In the lab, bulk Sn3SSe5 (alloy, P-3m1) shows an optical gap of 1.41 eV (300 K, piezoreflectance).
Q: What does PBEsol+D3 give for a sheet of Sn3SSe5 (Cm) (4 layers)?
A: The theoretical lowest direct band-gap energy E_dir is 0.684 eV.

As measured, Zn0.75Mg0.25S (alloy, P63mc) has a band gap of 3.95 eV (film, 300 K, optical transmission).
Q: What does HSE06@PBE give for MgZn3S4 (Pmn21)?
A: The theoretical lowest direct band-gap energy E_dir is 3.661 eV.

When bulk HgSe (F-43m) is measured, the band gap is 0.0 eV (zero-gap material).
Q: What does hybrid DFT (HSE06) give for the (110) surface of zinc-blende HgSe (F-43m) (6.6 Å film)?
A: The theoretical lowest direct band-gap energy E_dir is 1.448 eV.

In the lab, bulk Sb2SeTe2 (alloy, R-3m) shows a band gap of 0.38 eV (4.2 K, infrared transmission).
Task: estimate the r²SCAN+rVV10 result for a sheet of Sb2SeTe2 (R-3m) (1 layer).
Answer: theoretical lowest direct band-gap energy E_dir 1.001 eV